At the BEEF-vdW level, hexagonal LaPdGa [P$\bar{6}$m2] shows an E$_{form}$ of -0.83 eV atom⁻¹.

According to r²SCAN, monoclinic MoW$_{5}$ [C2/m] (remark: without LO-TO splitting) has a highest-frequency Γ mode without LO–TO splitting of 257 cm⁻¹.

At the HSE level, VCuNi [P-6m2] (on the lattice of VPtNi) (remark: doubtful: the cells may be in different spin or electronic states, so their differences needn't come from the stated change; without LO-TO splitting) shows a highest-frequency Γ mode without LO–TO splitting of 219 cm⁻¹.

According to r²SCAN+rVV10+SOC, orthorhombic BaSrZn$_{4}$In$_{2}$Ga$_{2}$ [Amm2] (on the lattice of BaSrMg4In2Ga2) has a density of states N(E) averaged over approximately E$_{F}$ ± 0.2 eV of 0.312 states/eV per atom.

At the GGA-PBEsol level, triclinic AlPS$_{3}$Se [P1] (-0.8% biaxial strain in the (001) plane) shows an E(ε) − E(0) of 0.178 meV per atom and an average in-plane stress (tensile positive) of -0.153 GPa.

According to HSE, tetragonal AgMg$_{2}$AlO$_{4}$ [I$\bar{4}$2m] has an E$_{form}$ of -2.32 eV atom⁻¹.

At the HISS level, ScNbMoGa [P4mm] (+1% biaxial strain in the (110) plane) shows a theoretical energy gap of 0.00 eV.

At the GGA-PBEsol level, rhombohedral Sc$_{2}$SeO [R$\bar{3}$m] (remark: without LO-TO splitting) shows a highest-frequency Γ mode without LO–TO splitting of 387 cm⁻¹.

At the HSE06+D3(BJ) level, trigonal Pt$_{5}$S$_{3}$Se$_{5}$Te$_{2}$ [P3m1] (remark: doubtful: it relaxed to a cell whose proportions differ from the given one's by over 8%) shows a theoretical energy gap of 0.00 eV.

According to r²SCAN+D3(BJ), Tl2O2ClI [Pmm2] (+1.2% biaxial strain in the (001) plane) has an average volume per atom of 23.9 Å3/atom.

According to r²SCAN+rVV10, tetragonal Mg$_{3}$GeTe$_{4}$ [I$\bar{4}$2m] has an E$_{form}$ of -0.67 eV atom⁻¹.

According to PBEsol+U, rhombohedral NiSiO$_{3}$ [R$\bar{3}$] (-0.75% uniaxial strain along [0001]) has a largest local magnetic moment (spin contribution) of 1.791 μ_B.

At the LDA level, cubic Zr$_{2}$RhZn [Fm$\bar{3}$m] shows a density of states N(E) averaged over approximately E$_{F}$ ± 0.2 eV of 0.983 states/eV per atom and a mean Fermi velocity ⟨v$_{F}$⟩ of 3.324 10⁵ m/s.

According to rev-vdW-DF2, rhombohedral LaCu [R$\bar{3}$m] (on the lattice of SrCu) (remark: doubtful) has a mean Fermi velocity ⟨v$_{F}$⟩ of 2.510 10⁵ m/s.

According to MS2, hexagonal HfZr$_{2}$B$_{6}$ [P6/mmm] has a theoretical energy gap of 0.00 eV.

At the evGW0@r²SCAN level, O-form P$_{2}$O$_{5}$ shows a theoretical energy gap of 9.61 eV. Experimentally, P2O5 (amorphous) has an optical gap of 8.6 eV (UV absorption edge).

At the PET-OMat-S (machine-learned potential) level, hexagonal Ti$_{4}$CuGaN$_{2}$ [P$\bar{6}$m2] shows an E$_{form}$ of -1.09 eV atom⁻¹.

At the r²SCAN level, Co3Ga2B2 [Cmmm] shows an average volume per atom of 9.7 Å3/atom.

According to M08-SO, orthorhombic CdZn$_{3}$O$_{4}$ [Amm2] (on the lattice of MgZn3O4) has a theoretical min. direct gap of 4.557 eV. As measured, CdZn3O4 (alloy, P63mc) has a band gap of 2.46 eV (film, near-band-edge luminescence).

According to HSE, orthorhombic NbTi$_{2}$C$_{2}$N [Amm2] (remark: without LO-TO splitting) has a highest-frequency Γ mode without LO–TO splitting of 628 cm⁻¹.

At the r²SCAN level, monoclinic Rh$_{2}$Cu$_{3}$ [C2/m] shows an average volume per atom of 12.6 Å3/atom.

According to GGA-PBEsol, orthorhombic GaAlN$_{2}$ [Pmmn] (-2% biaxial strain in the (100) plane) has an average volume per atom of 8.6 Å3/atom.

According to r²SCAN, rhombohedral Sr$_{2}$ScNbO$_{6}$ [R$\bar{3}$] has an E$_{form}$ of -3.43 eV atom⁻¹.

At the GGA-PBEsol level, CrPdFe2Ni2 [Imm2] (remark: not the ground state; doubtful: two programs disagree under PBEsol) shows a density of states N(E) averaged over approximately E$_{F}$ ± 0.4 eV of 1.097 states/eV per atom, a spin polarisation of the electronic states near the Fermi level of -45.01 %, a largest local magnetic moment (spin contribution) of 2.730 μ_B and an energy relative to the composition-weighted average of CrPdNi$_{4}$ and CrPdFe$_{4}$ in their F$\bar{4}$3m forms of 1.491 meV per atom.